{"formula": "Ni2TiIn", "sg": "Fm-3m, cubic", "xc": "DFT (r2SCAN)", "heat of formation [eV per atom]": -0.37, "experiment": "formation enthalpy = -114 kJ/mol (298 K, direct reaction calorimetry)"}
{"formula": "Nd2MnN3", "sg": "Immm, orthorhombic", "case": "neutral missing N atom (v_{N})", "xc": "DFT (r2SCAN)", "remark": "4f moments left out", "change in net spin moment caused by a single vacancy [Bohr magnetons]": 0.86}
{"formula": "TiGeO3", "sg": "R-3, rhombohedral", "case": "scheme: MBD-FI, parts: layers", "xc": "HSE06+MBD-FI (on r2SCAN+U+rVV10's structures)", "interlayer binding energy (HSE06+MBD-FI) [meV/Å²]": 14.3}
{"formula": "MgHg2Se3", "sg": "Imm2, orthorhombic", "xc": "HSE06 with spin-orbit coupling", "Eg (HSE06+SOC) [eV]": 0.87, "ΔSO (HSE06+SOC) [eV]": 0.356, "HSE06 spin-splitting energy ΔE at the VBM [meV]": 0.000, "HSE06 linear spin-splitting constant α_VBM [eV Å]": 0.09, "Rashba-like share of the spin pattern at the top of the valence band (HSE06 hybrid functional) [%]": 99, "fraction of the valence-band-edge spin texture along a single axis (HSE06) [%]": 60}
{"formula": "ScP5", "sg": "P21/m", "xc": "DFT (r2SCAN)", "electron DOS mass [m_e]": 0.67, "DOS effective mass md* for holes [m_e]": 1.02, "r²SCAN mean hole effective mass mh* [m_e]": 0.71, "smallest splitting between the lowest and next conduction bands near the conduction band minimum [eV]": 0.51, "electron effective mass in the lightest direction [m_e]": 0.34, "effective electron mass mn* in the direction of largest mass [m_e]": 0.53}
{"formula": "MgBeTe2", "sg": "I-42d, tetragonal", "xc": "DD-r2SCANH with spin-orbit coupling", "calculated bandgap [eV]": 3.05}
{"formula": "YB4", "sg": "P4/mbm, tetragonal", "case": "(201) slab", "xc": "r2SCAN+rVV10", "electron work function [eV]": 3.70, "experiment": "YB4 (phase not stated): work function = 3.45 eV (1890 K, effective work function, approximate, thermionic emission)"}
{"formula": "SmIr2Si2", "sg": "I4/mmm", "xc": "DFT (r2SCAN)", "mean atomic volume [Å3/atom]": 16.8}
{"formula": "Sr2Cd6Sn3", "sg": "P-62m, hexagonal", "xc": "DFT-PBEsol", "ρ [g/cm3]": 6.89, "formation energy with respect to competing phases [meV per atom]": 14, "density of states at the Fermi level [per eV per atom]": 0.28}
{"formula": "Ag3TeS", "sg": "P-1, triclinic", "xc": "r2SCAN+rVV10", "mean atomic volume [Å3/atom]": 21.8}
{"formula": "CdGa2O4 spinel", "xc": "hybrid DFT (HSE06)", "calculated bandgap [eV]": 3.40, "experiment": "band gap = 3.5 eV (powder, diffuse reflectance)"}
{"formula": "Cu2GeTe3", "sg": "Imm2", "case": "(031) surface", "xc": "DFT (r2SCAN)", "surface energy σ [J m⁻²]": 0.36}
{"formula": "TlCu3S3", "sg": "Pm-3n, cubic", "case": "(221) slab", "xc": "DFT (r2SCAN)", "surface energy σ [J m⁻²]": 0.37}
{"formula": "Ag8Mg3Ga4RhF28", "sg": "P1, triclinic", "xc": "hybrid DFT (HSE06)", "calculated bandgap [eV]": 2.37}
{"formula": "TiRh4In3", "sg": "Im-3m, cubic", "xc": "r2SCAN, from the Fermi surface", "direction-averaged plasma frequency [eV]": 3.82}
{"formula": "Mg11Zn24BeO36", "sg": "Fmm2", "case": "(010) surface", "xc": "DFT (r2SCAN)", "surface energy σ [J m⁻²]": 1.22}
{"formula": "pyroxene-type BiGaO3", "xc": "derived from a search for surface states (r2SCAN)", "semilocal Eg(surface)/Eg(bulk) [%]": 100}
{"formula": "La2Al2Sn", "sg": "Cmcm, orthorhombic", "xc": "DFT (r2SCAN)", "remark": "the magnetic order is undecided", "site magnetic moment (max.) [Bohr magnetons]": 0.19, "μ0M [T]": 0.00, "magnitude of the spin polarization at the Fermi level [%]": 0.00, "energy of the lowest non-ferromagnetic order relative to the ferromagnetic state [meV per magnetic atom]": -1}
{"formula": "FeCo10B3", "sg": "Fm-3m, cubic", "xc": "DFT (r2SCAN)", "site magnetic moment (max.) [Bohr magnetons]": 3.12, "μ0M [T]": 1.47, "magnitude of the spin polarization at the Fermi level [%]": 68, "energy of the lowest non-ferromagnetic order relative to the ferromagnetic state [meV per magnetic atom]": 96}
{"formula": "CaPt3Ge", "sg": "P4/nmm, tetragonal", "xc": "DFT (r2SCAN)", "shear modulus [GPa]": 59, "Young's modulus [GPa]": 156}
{"formula": "Fe5Ni", "sg": "Cmmm", "xc": "DFT (r2SCAN)", "ρ [g/cm3]": 8.05, "formation energy with respect to competing phases [meV per atom]": 8, "cohesion energy [eV per atom]": 4.71, "density of states at the Fermi level [per eV per atom]": 0.52}
{"formula": "La5Ge6", "sg": "Cmmm, orthorhombic", "xc": "DFT (r2SCAN)", "ρ [g/cm3]": 6.52, "formation energy with respect to competing phases [meV per atom]": 33, "cohesion energy [eV per atom]": 4.78, "density of states at the Fermi level [per eV per atom]": 0.59}
{"formula": "Ni6InTe2", "sg": "I4mm, tetragonal", "xc": "DFT (r2SCAN)", "degree of elongation of the equilibrium particle shape": 1, "Wulff shape flatness": 3.31, "dominant facet family's share of the equilibrium crystal shape (ECS) area [%]": 59, "weighted surface energy of the Wulff shape [J m⁻²]": 0.67, "ΔEf (5 nm particle) [eV per atom]": -0.010, "sphericity of the Wulff shape": 0.74}
{"formula": "La4Pt3Si", "sg": "Pmm2", "xc": "r2SCAN+rVV10", "heat of formation [eV per atom]": -1.11}
{"formula": "CuIn2AsSe2", "sg": "I-4m2, tetragonal", "xc": "r2SCAN+rVV10", "mean atomic volume [Å3/atom]": 25.5}
{"formula": "Ti4TaMo", "sg": "C2/m, monoclinic", "case": "(010) slab", "xc": "DFT (r2SCAN)", "electron work function [eV]": 4.43}
{"formula": "Rb3Mg2Cl7", "sg": "I4/mmm, tetragonal", "xc": "a hybrid's calculation of manganese's light (HSE06 ΔSCF on r2SCAN+U's structure, scaled to measurement)", "emission energy Eem of Mn²⁺ [eV]": 2.158}
{"formula": "Cs8Hg7MnH8F48", "sg": "Cm", "case": "(010) surface", "xc": "DFT (r2SCAN)", "surface energy σ [J m⁻²]": 0.17}
{"formula": "Y8MnAl7O24", "sg": "P-1", "xc": "r2SCAN0", "remark": "the magnetic order is undecided", "site magnetic moment (max.) [Bohr magnetons]": 3.32, "μ0M [T]": 0.11}
{"formula": "LuYO3", "sg": "Pnma, orthorhombic", "xc": "r2SCAN+rVV10", "ρ [g/cm3]": 7.76, "formation energy with respect to competing phases [meV per atom]": 64, "cohesion energy [eV per atom]": 7.35}
{"formula": "Nd10In3Te3", "sg": "P-62m, hexagonal", "xc": "r2SCAN+rVV10", "ρ [g/cm3]": 7.30, "formation energy with respect to competing phases [meV per atom]": 19, "density of states at the Fermi level [per eV per atom]": 0.69}
{"formula": "Ba24Bi15O60(AsO4)", "sg": "R3m", "xc": "hybrid DFT (HSE06)", "calculated electronic band gap Eg with SOC included [eV]": 3.00}